DFT results

PW91 gives ZrTaNb4N6 [P3m1] (at 5 GPa) a density of states within about 0.4 eV of the Fermi energy of 0.440 states/eV per atom.
PBE predicts that tetragonal LiAlSn2Sb4 [I-4, no. 82] (at 3 GPa) has a unit-cell parameter a of 6.240 Å, a unit-cell edge length c of 12.66 Å, a mass density of 5.110 g/cm3, a mean NN distance of 2.647 Å and a mean distance between the antimony site and the 4 closest atoms of 2.719 Å.
r2SCAN predicts that Hg3PSb [Pmm2] has a density of states within about 0.2 eV of the Fermi energy of 0.311 states/eV per atom.
PBEsol predicts that rhombohedral CrNbN2 [R-3m, no. 166] (at 5 GPa) has a unit-cell parameter a of 3.025 Å, a unit-cell edge length c of 14.06 Å, a mass density of 7.734 g/cm3, a mean NN distance of 2.074 Å, a minimum first-shell coordination distance d_min of Cr of 2.043 Å and a maximum first-shell bond length around chromium of 2.043 Å.
MACE-MPA-0 (machine-learned potential) predicts that monoclinic ordered In0.5Ga0.5As [Cm, no. 8] has an atomic volume of 26.7 Å³/atom.
PBEsol predicts that perovskite RbMnF3 (+1% biaxial strain in the (001) plane) has an electron effective mass of 0.47 m_e.
PBE predicts that tetragonal Mn3Co2Ni [P4/mmm, no. 123] has a mass density of 7.912 g/cm3, a mean NN distance of 2.488 Å, a unit-cell parameter a of 2.882 Å, a unit-cell edge length c of 8.626 Å and a mean distance between the manganese site and the 14 closest atoms of 2.659 Å.
PBE gives orthorhombic ordered W0.5Mo0.5 [Cmmm, no. 65] (+0.8% uniaxial strain along [001]) an atomic volume of 16.0 Å³/atom.
r2SCAN predicts that hexagonal TiWS2Se2 [P-6m2, no. 187] (remark: doubtful: it includes the strain energy of another functional's geometry) has an E_f of -0.96 eV per atom.
PET-OMat-S (machine-learned potential) gives tetragonal Be12Hf [I4/mmm, no. 139] an E_f of -0.18 eV per atom.
MS2 gives tetragonal CoNiSi4 [P4/mmm, no. 123] (-2.4% biaxial strain in the (001) plane) a density of states within about 0.2 eV of the Fermi energy of 0.169 states/eV per atom.
rev-vdW-DF2 predicts that delta-GaSe [P63mc] (+0.5% uniaxial strain along [11-20]) has an atomic volume of 25.0 Å³/atom. In the lab, unstrained GaSe (P63mc) shows a volume of 24.41 Å³/atom (diffraction).